Simulation summary

According to rev-vdW-DF2, Sn4S4Se3Te [Pm, monoclinic] has a volume of 25.4 Å³ per atom.

According to DFT-PBEsol, AlBN2 [P3m1, trigonal] ((0001) biaxial strain, ε = -1.2%) has an energy relative to the unstrained cell of 4.347 meV/atom and a mean in-plane stress, positive in tension of -7.020 GPa.

At the MACE-MPA-0 (machine-learned potential) level, Cs2AgInF6 [Fm-3m, cubic] (using the Cs2NaInF6 cell parameters) shows a longitudinal speed of sound in a polycrystal of 3.759 km/s, a transverse speed of sound in a polycrystal of 1.701 km/s and an elastic Debye temperature of 215.6 K.

According to PET-MAD-S 1.6 (machine-learned potential), Pb7Si [P3m1, trigonal] (remark: without LO-TO splitting) has a highest zone-center phonon of 265 cm⁻¹.

As measured, Pt7Cu (Fm-3m) has a volume of 14.77 Å³/atom (diffraction). According to r²SCAN+SOC, Pt7Cu [Fm-3m, cubic] has a volume of 14.9 Å³ per atom.

According to DFT-PBE, SnGe3Si2N8 [Pm, monoclinic] ((001) biaxial strain, ε = +0.5%) has a volume of 12.7 Å³ per atom.

According to r²SCAN+D3(BJ), W2Mo2SSe7 [Pm] (+1.5% biaxial strain in the (001) plane) has a longest distance from S to its first shell of neighbours of 2.428 Å and a strain normal to the (001) plane of -0.618 %.

At the DFT-PBEsol level, In4PAs3 [I212121, orthorhombic] shows a density of 5.430 g/cm³, a mean distance to the nearest neighbour of 2.591 Å, a lattice constant a of 6.026 Å, a lattice constant b of 6.027 Å and a lattice constant c of 24.09 Å.

According to MACE-MPA-0 (machine-learned potential), RuCo3 [P-6m2, hexagonal] has a formation energy of 0.12 eV per atom.

In experiments on unstrained RbAlO2 (Fd-3m), the volume is 15.47 Å³/atom (diffraction). At the DFT-PBEsol level, rubidium aluminate (RbAlO2) [Fd-3m, cubic] ((001) biaxial strain, ε = +0.8%) shows a volume of 16.3 Å³ per atom.

According to DFT (r2SCAN), a two-dimensional (2D) nanosheet of gallium monotelluride (GaTe) (remark: doubtful: the result may have an error that comes from the set-up or the analysis) has an electron effective mass of 0.28 electron masses.

At the MACE-MPA-0 (machine-learned potential) level, FeCoNi [Imm2, orthorhombic] (+3% (001) biaxial strain, out-of-plane dimension fixed) shows an energy relative to the unstrained cell of 23.13 meV/atom and a mean in-plane stress, positive in tension of 10.34 GPa.

As measured, Si0.5Ge0.5 (diamond-type random alloy, Fd-3m) has a highest zone-centre phonon of 490 cm⁻¹ (film, 300 K, Raman scattering). At the PET-OMat-S (machine-learned potential) level, SiGe [P63mc, hexagonal] (-4.5% (0001) biaxial strain, out-of-plane dimension fixed) (remark: without LO-TO splitting) shows a highest zone-center phonon of 525 cm⁻¹.

At the DFT-PBEsol level, HfSn [Pnma, orthorhombic] shows a density of 11.32 g/cm³, a mean distance to the nearest neighbour of 2.848 Å, a lattice constant a of 7.159 Å, a lattice constant b of 4.346 Å, a lattice constant c of 5.604 Å and a mean distance from the Sn site to its 9 nearest neighbours of 2.965 Å.

According to PBE+SOC, SnGe2 [P3m1, trigonal] has a density of states within about 0.4 eV of the Fermi level of 0.097 states/eV per atom.

At the GFN1-xTB (tight binding) level, Ga3Al3P5Sb [P3m1, trigonal] shows a shear modulus (Hill average) of 30.73 GPa, a Young's modulus (Hill average) of 80.35 GPa, an elastic constant C11 of 111.4 GPa, an elastic constant C12 of 56.78 GPa, an elastic constant C13 of 36.15 GPa and an elastic constant C33 of 144.8 GPa.

At the rev-vdW-DF2 level, Hg2SSe [Amm2, orthorhombic] shows a density of states within about 0.2 eV of the Fermi level of 0.380 states/eV per atom and a mean Fermi velocity of 6.163 10⁵ m/s.

According to PET-OMat-S (machine-learned potential), MnPtNi6 [P4/mmm] has a formation energy of -0.09 eV per atom.

According to AM05, Hf5C5O2 [C2/m, monoclinic] (using the Hf5N5O2 cell parameters) has a calculated band gap of 0.00 eV.

At the DFT (r2SCAN) level, W2Mo2S7Se [Pm] shows a hole mass (harmonic mean over directions) of 0.676 m_e.

Experiment gives BaBrI (Pnma) a density of 5.2 g/cm³ (single crystal, Eu-doped). According to DFT-PBEsol, BaBrI [F-43m, cubic] (at a pressure of 2 GPa) has a lattice constant a of 7.747 Å, a density of 4.916 g/cm³, a mean distance to the nearest neighbour of 3.355 Å, a shortest distance from I to its first shell of neighbours of 3.355 Å, a longest distance from I to its first shell of neighbours of 3.355 Å and a change in volume of -6.701 %.

According to DFT-PBE, magnesium selenate (MgSeO4) [Cmcm, orthorhombic] ((001) biaxial strain, ε = +1.5%) has a longest distance from Mg to its first shell of neighbours of 2.197 Å and a strain normal to the (001) plane of -1.005 %.

According to DFT-PBEsol, GeCO4 [P2, monoclinic] has a formation energy of -1.28 eV per atom.

According to PW91, MgNiO2 [R-3m] (remark: doubtful) has a hole mass (harmonic mean over directions) of 4.472 m_e.